First-principles data

ZrV3Si4 [Pm] was studied in RPBE, where its density of states within about 0.2 eV of the Fermi energy equals 0.800 states/eV per atom.

Within WC, AuBi [P3m1] is found to have a density of states within about 0.4 eV of the Fermi energy of 0.472 states/eV per atom.

Within DFT-PBEsol, GaAlSb2 [R3m] is found to have a lattice constant a of 4.339 angstrom, a length of lattice vector c of 21.25 angstrom, a calculated density of 4.892 g/cm3 and a mean nearest-neighbor separation of 2.652 angstrom.

Within DFT (r2SCAN), MgLiSn [F-43m] is found to have a minimum optical phonon frequency ω_min at the Γ point (imaginary modes negative) of 152.8 cm^-1.

Within DFT-PBEsol, NbCoSi2 [P4/mmm] is found to have an average volume per atom of 12.9 Å³/atom.

AgCl [Pm-3m] was studied in PET-OMAD-S+D3(BJ) (machine-learned potential), where its energy relative to the rock-salt phase equals 92.56 meV per atom.

SrNbO2Se [P4/mmm] was studied in PET-OMat-S (machine-learned potential), where its average volume per atom equals 17.9 Å³/atom.

Within hybrid DFT (HSE06), a sheet of CdMnCl4 (+2.4% biaxial strain in its plane) is found to have a net spin moment of 0.83 μB/atom.

Within PET-OMat-S (machine-learned potential), marcasite-type osmium diantimonide is found to have an average volume per atom of 22.1 Å³/atom. As measured, it has a volume of 20.95 Å³/atom (diffraction).

A sheet of TiWS2Se2 was studied in PBEsol+SOC (remark: doubtful), where its vacuum work function equals 5.25 eV.

Within DFT (LDA), CeCu3GaAl [P2/m] is found to have a minimum first-shell coordination distance d_min of Al of 2.495 angstrom and a longest Al bond length in the first coordination shell of 2.601 angstrom.

iron arsenide sulfide [P21/c] (-1% biaxial strain in the (100) plane) was studied in DFT (LDA) (remark: doubtful), where its hole eff. mass (directional harmonic avg.) equals 0.889 m₀.

In5PAs4 [Cm] (-4.5% biaxial strain in the (001) plane, other dimensions held) was studied in DFT (r2SCAN), where its mean nearest-neighbor separation equals 2.530 angstrom, its minimum first-shell coordination distance d_min of As equals 2.555 angstrom and its longest As bond length in the first coordination shell equals 2.578 angstrom.

Within DFT-PBEsol, 4H-ZnS [P63mc] (-0.8% biaxial strain in the (10-10) plane) is found to have a length of lattice vector c of 12.29 angstrom, a calculated density of 4.255 g/cm3, a mean nearest-neighbor separation of 2.309 angstrom, a minimum first-shell coordination distance d_min of Zn of 2.307 angstrom, a longest Zn bond length in the first coordination shell of 2.315 angstrom and a strain perpendicular to the (10-10) plane of 0.692 %. When unstrained ZnS (4H, P63mc) is measured, a = 3.82, c = 12.48 Å. When unstrained ZnS (wurtzite, P63mc) is measured, the density is 4.03 g/cm³.

Within DFT-PBE, GaInAs2 [C2/m] is found to have an average volume per atom of 21.7 Å³/atom.

Within DFT-PBE, PbSi2CGe2 [P3m1] is found to have an average volume per atom of 21.5 Å³/atom.

Within DFT-PBEsol, GaAlP2 [P3m1] is found to have a static k value of 11.6.

Within DFT-PBEsol, FeNiB [Ima2] (+2.4% biaxial strain in the (001) plane) is found to have an average volume per atom of 8.9 Å³/atom.

Within GW (G0W0 from LDA), B2 caesium chloride (at 1 GPa) is found to have a calculated lowest direct band-gap energy E_dir of 7.871 eV. Experiment gives CsCl (Pm-3m) at ambient pressure a band gap of 8.3 eV.

Within DFT-PBEsol, magnesium ferrite [I41/amd] (-1.6% uniaxial strain along [100]) is found to have a length of lattice vector c of 8.675 angstrom, a calculated density of 4.459 g/cm3, a mean nearest-neighbor separation of 1.984 angstrom, a minimum first-shell coordination distance d_min of O of 1.976 angstrom, a longest O bond length in the first coordination shell of 2.062 angstrom and a ⟨ε⊥⟩ of 0.467 %. Measurements on unstrained MgFe2O4 (spinel, Fd-3m) find a density of 4.52 g/cm³ (X-ray density).

Within DFT (r2SCAN), WCrGe2Si2 [Amm2] (-2% biaxial strain in the (100) plane) is found to have a ΔE vs. the undeformed cell of 17.83 meV per atom and a mean in-plane normal stress in the tension-positive convention of -11.11 GPa.

cesium tetrafluoromanganate(II) [I4/mmm] (at 2 GPa) was studied in DFT-PBEsol, where its lattice constant a equals 4.259 angstrom, its length of lattice vector c equals 14.24 angstrom, its calculated density equals 5.100 g/cm3, its mean nearest-neighbor separation equals 2.333 angstrom and its average of the 6 shortest interatomic distances from the Mn site equals 2.112 angstrom. Experiment gives Cs2MnF4 (tetragonal, high-temperature form, I4/mmm) at ambient pressure a = 4.31, c = 14.63 Å (X-ray powder diffraction).

Within DFT-PBEsol, BaPbTiSnO6 [I-4m2] is found to have an average volume per atom of 13.2 Å³/atom.

WSiC2 [P63mc] was studied in AM05, where its ΔEf equals 0.33 eV per atom.